{"formula": "scheelite-type lutetium arsenate", "xc": "hybrid DFT (HSE06)", "calculated E_g^dir [eV]": 5.860}
{"formula": "β-silver aluminate", "xc": "SCAN0", "calculated E_g^dir [eV]": 3.605}
{"formula": "HKSn", "sg": "Ama2", "case": "(001) in-plane biaxial strain of -3%", "xc": "DFT (LDA)", "remark": "doubtful: it relaxed to a cell whose proportions differ from the given one's by over 8%", "calculated E_g^dir [eV]": 0.138}
{"formula": "Cl₆Cs₂InLi", "sg": "P-3m1", "case": "+0.75% uniaxial strain parallel to [1-100]", "xc": "DFT (PBEsol)", "calculated E_g^dir [eV]": 3.579}
{"formula": "ZnIn2GeO6", "sg": "R-3", "case": "on the lattice of ZnIn2SiO6", "xc": "DFT (PBEsol)", "calculated E_g^dir [eV]": 1.509}
{"formula": "chalcopyrite copper aluminum disulfide", "xc": "TPSSh", "calculated E_g^dir [eV]": 2.741, "measured": "band gap 3.46 eV"}
{"formula": "ferroselite (iron diselenide)", "case": "at a pressure of 4 GPa", "xc": "TM", "calculated E_g^dir [eV]": 1.226}
{"formula": "cubic cesium hafnium bromide", "xc": "hybrid DFT (HSE06)", "calculated E_g^dir [eV]": 4.524}
{"formula": "RbLaIn2Cl6", "sg": "R3", "xc": "DD-r2SCANH", "calculated E_g^dir [eV]": 5.702}
{"formula": "Cs₂InSb", "sg": "Amm2", "xc": "hybrid DFT (HSE06)", "calculated E_g^dir [eV]": 0.606}
{"formula": "BrI₃Rb₂Sn", "sg": "Immm", "xc": "GW (G0W0@HSE06)", "calculated E_g^dir [eV]": 2.051}
{"formula": "rock-salt GaN", "sg": "Fm-3m", "case": "-3% biaxial strain in the (111) plane", "xc": "DFT (r2SCAN)", "calculated E_g^dir [eV]": 3.821, "measured": "unstrained GaN (wurtzite, P63mc): band gap 3.5 eV"}
{"formula": "NaFe2IO6", "sg": "R3", "xc": "HISS", "calculated E_g^dir [eV]": 4.129, "reciprocal of the direction-averaged inverse hole effective mass [m₀]": 1.743, "shear modulus (VRH average) [GPa]": 27.60, "VRH-averaged elastic modulus E [GPa]": 74.03, "c11 [GPa]": 177.4, "c12 [GPa]": 97.94}
{"formula": "Cl₆Li₂PbSn", "sg": "R3", "xc": "hybrid DFT (HSE06)", "calculated E_g^dir [eV]": 4.584}
{"formula": "BaZrO3", "sg": "R-3c", "xc": "hybrid DFT (HSE06)", "calculated E_g^dir [eV]": 4.753, "measured": "BaZrO3 (cubic perovskite, Pm-3m): smallest direct gap 4.89 eV (UV-visible transmittance)"}
{"formula": "Al₂B₃N₅", "sg": "R3m", "case": "at a pressure of 20 GPa", "xc": "DFT (PBEsol)", "calculated E_g^dir [eV]": 3.361}
{"formula": "GaAlB2N4", "sg": "Pm", "case": "-3% biaxial strain in the (010) plane", "xc": "DFT (PBEsol)", "calculated E_g^dir [eV]": 4.220}
{"formula": "MgSb₄Si₂Zn", "sg": "I-4", "xc": "TASK", "calculated E_g^dir [eV]": 1.378}
{"formula": "CaO₆Sc₂Zr", "sg": "R-3", "xc": "DFT (PBEsol)", "calculated E_g^dir [eV]": 4.325}
{"formula": "Ge₄S₃Se₂Sr", "sg": "Immm", "xc": "DFT (PBEsol)", "calculated E_g^dir [eV]": 0.543}
{"formula": "Na2Pt", "sg": "Fm-3m", "xc": "PBE0", "calculated E_g^dir [eV]": 1.852}
{"formula": "As₂GaIn₃P₂", "sg": "Amm2", "xc": "hybrid DFT (HSE06)", "calculated E_g^dir [eV]": 0.779}
{"formula": "SnSiS4", "sg": "I-4", "xc": "DSH", "calculated E_g^dir [eV]": 4.218}
{"formula": "AlNaSe₂", "sg": "R3m", "xc": "DFT (r2SCAN)", "calculated E_g^dir [eV]": 2.665}